DFT results

1T-hafnium(IV) selenide [P-3m1] was studied in PET-OMat-S+D3(BJ) (machine-learned potential), where its shear modulus (Hill average) equals 28.67 GPa, its Young's modulus (Hill average) equals 69.32 GPa, its elastic constant C11 equals 123.2 GPa, its elastic constant C12 equals 27.44 GPa, its elastic constant C13 equals 11.38 GPa and its elastic constant C33 equals 49.63 GPa.
MgZnSSe [P3m1] (+2% biaxial strain in the (0001) plane) was studied in HSE06@PBE, where its computed smallest direct gap equals 2.571 eV.
Measurements on CdS (F-43m) at ambient pressure find a volume of 24.81 Å³/atom (diffraction). zinc-blende cadmium monosulfide [F-43m] (at 8 GPa) was studied in r2SCAN, where its volume equals 22.9 Å³/atom.
tetragonal AlBP2 [P-4m2] was studied in PBEsol (remark: without LO-TO splitting), where its highest zone-center phonon equals 666 cm-1.
Within PBE, Ba2HfPbO6 [P4/mmm] (on the lattice of Ba2TiPbO6) is found to have a mean distance to the nearest neighbour of 2.248 Å and a mean distance from the Hf site to its 6 nearest neighbours of 2.076 Å.
Within r2SCAN, tetragonal ordered Ta0.5Nb0.5C [P4/mmm] (+0.75% uniaxial strain along [110]) is found to have a lattice constant a of 3.173 Å, a lattice constant c of 4.467 Å, a density of 11.00 g/cm³, a mean distance to the nearest neighbour of 2.234 Å, a shortest distance from C to its first shell of neighbours of 2.234 Å and a longest distance from C to its first shell of neighbours of 2.254 Å.
Measurements on unstrained C (diamond, Fd-3m) find a band gap of 5.47 eV. cubic carbon [Fd-3m] (+1% biaxial strain in the (001) plane) was studied in GLLB-SC, where its computed band gap equals 4.88 eV.
Within HSE06@PBE, a free-standing 2D crystal of Sb2SeTe2 (+0.5% biaxial strain in its plane) is found to have a computed band gap of 1.00 eV.